[revPBE+D3(BJ)] rock-salt SrO (space group Fm-3m): volume per atom = 17.5 Å³ per atom [expt.: volume 17.18 Å³/atom (diffraction)]
[PBEsol] Hg2 Pt1 (space group P4/mmm): volume per atom = 22.0 Å³ per atom [expt.: volume 21.33 Å³/atom (diffraction)]
[PBE+U] CuAlTe2 (space group R-3m): volume per atom = 29.3 Å³ per atom
[PBE+D3(BJ)] Al (space group Fm-3m), +1% biaxial strain in the (110) plane (remark: doubtful: the k-mesh, or the interpolation on it, may be too coarse): volume per atom = 16.0 Å³ per atom [expt.: unstrained Al (Fm-3m): volume 16.60 Å³/atom (diffraction)]
[MACE-MPA-0 (machine-learned potential)] rock-salt ZrN (space group Fm-3m), at 8 GPa: volume per atom = 11.9 Å³ per atom [expt.: ZrN (Fm-3m) at ambient pressure: volume 11.99 Å³/atom (diffraction)]
[PBEsol] Au1 Hf2 (space group I4/mmm): volume per atom = 19.7 Å³ per atom [expt.: volume 20.19 Å³/atom (diffraction)]
[PBEsol] blue gold (AuIn2), +1% biaxial strain in the (111) plane: volume per atom = 23.6 Å³ per atom [expt.: unstrained AuIn2 (Fm-3m): volume 22.91 Å³/atom (diffraction)]
[optB86b-vdW] CsCl-type IrAl: volume per atom = 13.6 Å³ per atom
[SCAN] Cu, at 1.5 GPa: volume per atom = 11.3 Å³ per atom [expt.: Cu (Fm-3m) at ambient pressure: volume 11.81 Å³/atom (diffraction)]
[PBE+D3(BJ)] CdZnS2 (space group P-4m2), +2.4% biaxial strain in the (001) plane: volume per atom = 22.8 Å³ per atom
[PBE] Al1 Ge1 Ti3 (space group Pm-3m): volume per atom = 20.4 Å³ per atom
[EAM (force field)] TaWMo2 (space group Fm-3m): volume per atom = 16.3 Å³ per atom
[PET-OMAD-S (machine-learned potential)] Na1 O2 Tl1 (space group R-3m), at 3 GPa: volume per atom = 13.0 Å³ per atom
[PBEsol] ZrInN2 (space group P4/mmm), 1 + 1 superlattice: volume per atom = 12.5 Å³ per atom
[PET-OMAD-S (machine-learned potential)] pyrite-type RhSe2 (space group Pa-3): volume per atom = 17.9 Å³ per atom [expt.: volume 17.84 Å³/atom (diffraction)]
[PBEsol] OsO2 (space group P42/mnm), at 7.5 GPa: volume per atom = 10.4 Å³ per atom [expt.: OsO2 (P42/mnm) at ambient pressure: volume 10.75 Å³/atom (diffraction)]
[PBEsol] rock-salt SrSe (space group Fm-3m), at 4 GPa: volume per atom = 27.7 Å³ per atom [expt.: SrSe (Fm-3m) at ambient pressure: volume 30.23 Å³/atom (diffraction)]
[BLYP] half-Heusler VFeSb, at 2 GPa: volume per atom = 16.5 Å³ per atom
[LDA] Au1 Cu1 In1 (space group F-43m): volume per atom = 19.0 Å³ per atom
[MACE-MPA-0 (machine-learned potential)] Ag1 Cu2 Ru1 (space group I-4m2): volume per atom = 14.1 Å³ per atom
[r²SCAN] Mo1 N1 Zr2 (space group P6_3/mmc): volume per atom = 16.0 Å³ per atom
[r2SCAN+D3(BJ)] Cd1 Te1, +0.75% biaxial strain in the (111) plane: volume per atom = 35.0 Å³ per atom [expt.: unstrained Cd1 Te1 (F-43m): volume 34.01 Å³/atom (diffraction)]
[PBEsol] NaCl-type KI: volume per atom = 43.2 Å³ per atom [expt.: volume 44.09 Å³/atom (diffraction)]
[PBEsol] HfSnS4 (space group I-4): volume per atom = 27.7 Å³ per atom
[LDA] LaAgSb2 (space group P4/nmm): volume per atom = 24.8 Å³ per atom
[LDA] LaB2C2 (space group P4/mbm): volume per atom = 11.1 Å³ per atom [expt.: volume 11.55 Å³/atom (diffraction)]
[PET-OMAD-S (machine-learned potential)] half-Heusler TiCoSb, +1.2% biaxial strain in the (001) plane: volume per atom = 16.7 Å³ per atom
[LDA] Ir1 Ru1 (space group P4/mmm): volume per atom = 13.4 Å³ per atom
[LDA] In2 N4 Sc1 Y1 (space group P4mm): volume per atom = 12.4 Å³ per atom
[PET-OMAD-S (machine-learned potential)] Au1 Ta1 (space group Pm-3m): volume per atom = 17.3 Å³ per atom
[r²SCAN] SrCa (space group P4/mmm): volume per atom = 49.8 Å³ per atom
[PET-MAD-S 1.6 (machine-learned potential)] Nowotny–Juza LiZnN, at 15 GPa: volume per atom = 8.7 Å³ per atom [expt.: LiZnN (F-43m) at ambient pressure: volume 9.67 Å³/atom (diffraction)]